DFT results

At the N12-SX level, tetragonal As3 In5 P2 (space group I-4m2) shows a computed smallest direct gap of 0.864 eV. Measurements on As3 In5 P2 (alloy, F-43m) find a band gap of 0.79 eV (film, 77 K, photoluminescence).
At the r²SCAN+D3(BJ)+SOC level, monoclinic Ag1 Au1 Ga2 Se4 (space group P2/m) shows a volume per atom of 28.8 Å^3/atom.
At the PBEsol level, AuAlS2 (space group I-42d) (remark: without LO-TO splitting) shows a top zone-centre optical mode of 438 1/cm.
At the BEEF-vdW level, Mg2PtAg (space group Fm-3m) shows a density of electronic states g(E) within roughly 0.2 eV on either side of the Fermi level of 0.322 states/eV per atom and a Fermi velocity averaged over the Fermi surface of 10.46 10⁵ m/s.
At the HISS level, tetragonal N1 Zr2 (space group P4_2/mnm) shows a computed E_g of 0.00 eV.
According to PBEsol, cubic Ir1 Mg1 Rh1 Sc1 (space group F-43m) has a density of electronic states g(E) within roughly 0.2 eV on either side of the Fermi level of 0.421 states/eV per atom, a Fermi velocity averaged over the Fermi surface of 7.490 10⁵ m/s, a G_VRH of 72.68 GPa, an E_Hill of 188.7 GPa, an elastic constant C11 of 235.8 GPa and an elastic constant C12 of 115.4 GPa.
According to HSE06, tetragonal Se3 Sr2 (space group I4_1md) (under 3 GPa pressure) has a computed E_g of 1.15 eV.
At the Stillinger-Weber (force field) level, rhombohedral Se5 Te2 Zn7 (space group R3m) shows a lowest zone-centre optic mode frequency (negative when imaginary) of 27.98 1/cm.
At the HSE06 level, rhombohedral Cl6 Ga1 In2 Na1 (space group R-3) shows a ΔH_f of -1.21 eV per atom.
At the SOGGA level, kesterite Cu2CdGeS4 (space group I-4) shows an effective mass of electrons of 0.09 m₀.
At the HSE06 level, Rb2CdF2I2 (space group I4/mmm) shows a volume per atom of 30.0 Å^3/atom.
At the PBEsol level, orthorhombic Al2 Ni5 Zn1 (space group Cmmm) shows a lowest zone-centre optic mode frequency (negative when imaginary) of 125.4 1/cm, an electron-phonon coupling constant λ of 0.098 and an electron mean free path (EMFP) at room temperature of 19.65 nm.